DFT results

Hf3AuCu2Zn3 (space group #189) by GGA-PBEsol (remark: without LO-TO splitting) -> highest phonon wavenumber at q = 0 (without LO–TO splitting) 228 cm^-1
NbRuRhAl(1 1 0) surface (space group #99), film thickness 8.5 Å by HSE (remark: doubtful: it includes the strain energy of another functional's geometry) -> surface energy per unit area 2.20 J/m²
YTi2Rh2 (space group #139), neutral V_Rh, 25-atom supercell by GAM -> density of states within about 0.4 eV of the Fermi energy 1.126 states/eV per atom
KScSeS (space group C2/m) by r²SCAN -> hole conductivity effective mass (directional harmonic mean) 0.458 m_0, Hill shear modulus 31.40 GPa, modulus of elasticity (Hill average) 77.51 GPa, Hill-averaged Poisson ratio 0.234, polycrystalline longitudinal sound velocity 5.238 km s⁻¹, transverse sound velocity vt of the polycrystalline aggregate 3.085 km s⁻¹
Ca2MgPd2 (space group Immm), (100) surface, 4.3 Å film by GGA-PBEsol -> density of states within about 0.2 eV of the Fermi energy 0.438 states/eV per atom
ordered Si0.5Sn0.5 (space group #199) by DFT-LDA (remark: doubtful: it includes the strain energy of another functional's geometry) -> ΔEf 0.30 eV atom⁻¹
antifluorite dimagnesium carbide(1 1 0) surface, film thickness 7.7 Å by HISS -> calculated minimum direct energy gap 1.235 eV
W (space group Pm-3n) by r²SCAN -> V/N 16.2 Å^3/atom; vs experimental value: volume 16.42 Å³/atom (diffraction)
CrPt2 (space group #69), neutral V_Pt, supercell of 36 atoms, under chromium-rich conditions by GGA-PBEsol (remark: doubtful: it relaxed to a cell whose proportions differ from the given one's by over 8%) -> formation energy 2.03 eV
Fe4CoGa2 (space group R-3m), Os substituting for Fe (next to 3 Co, 7 Fe and 4 Ga), 1 in 16 by r²SCAN (remark: doubtful) -> net spin magnetic moment per cell 44.03 μB
NaSbSe2 (space group C2/m) by HSE -> calculated bandgap 1.18 eV; vs experimental value: NaSbSe2 (Fm-3m): band gap 1.3 eV (298 K, approximate)
ScAuZnAl (space group F-43m) by PET-MAD-S 1.6 (machine-learned potential) (remark: without LO-TO splitting) -> highest phonon wavenumber at q = 0 (without LO–TO splitting) 238 cm^-1
RuIrO4 (space group Cmmm) by vdW-DF-cx -> density of states within about 0.4 eV of the Fermi energy 0.504 states/eV per atom
Ni4Cu3Zn (space group I4/mmm), (100) surface, 7.9 Å film by PET-OMat-S (machine-learned potential) -> surface energy per unit area 1.74 J/m²
Sn2NiF6, Cr substituting for Ni in a sheet, 1 in 4 by r²SCAN -> E_vac − EF 4.25 eV
YAgTeS (space group #35) by DFT-LDA -> V/N 23.5 Å^3/atom